First-principles data

According to PBE+D3(BJ), MoReSe₄ (#51) has a volume of 19.4 Å³/atom.

According to PBEsol, Ti₃CoNi₂GeSi₂ (#6) has a volume of 12.9 Å³/atom.

At the MACE-MPA-0 (machine-learned potential) level, ordered TiSi₀.₅Ge₀.₅ (#65) shows a volume of 15.3 Å³/atom.

According to SevenNet-l3i5 (machine-learned potential), MgZn3O4 (R3m) has a volume of 12.4 Å³/atom.

At the Stillinger-Weber (force field) level, Hg₃Cd₂SeTe₄ (#8) shows a volume of 32.6 Å³/atom.

According to SevenNet-0 (machine-learned potential), PrScAgZn (P4mm) has a volume of 22.7 Å³/atom.

At the PET-OMAD-S (machine-learned potential) level, rocksalt LaN shows a volume of 18.5 Å³/atom. When it is measured, the volume is 18.30 Å³/atom (diffraction).

At the PBE level, Zr₂NbC₃ (#71) shows a volume of 12.4 Å³/atom.

According to AM05, ordered Al₀.₇₅Ga₀.₂₅H₃ (#166) has a volume of 12.1 Å³/atom.

According to SevenNet-l3i5 (machine-learned potential), β-SbO₂ (#15) has a volume of 13.7 Å³/atom. Experimentally, it has a volume of 12.66 Å³/atom (diffraction).

According to MACE-MPA-0 (machine-learned potential), Mg₄Sn₃SiN₈ (#156) has a volume of 13.5 Å³/atom.

According to PBEsol, YTh (#123) has a volume of 30.6 Å³/atom.

At the r2SCAN level, NaReO₄ (#88) shows a volume of 13.7 Å³/atom.

According to PBE, HfSnTi₂O₈ (#5) has a volume of 11.0 Å³/atom.

According to r2SCAN, BaSrZrTiO6 (F-43m) has a volume of 13.4 Å³/atom.

According to r²SCAN+D3(BJ)-ATM, Zr4S5O3 (Pm) has a volume of 18.5 Å³/atom.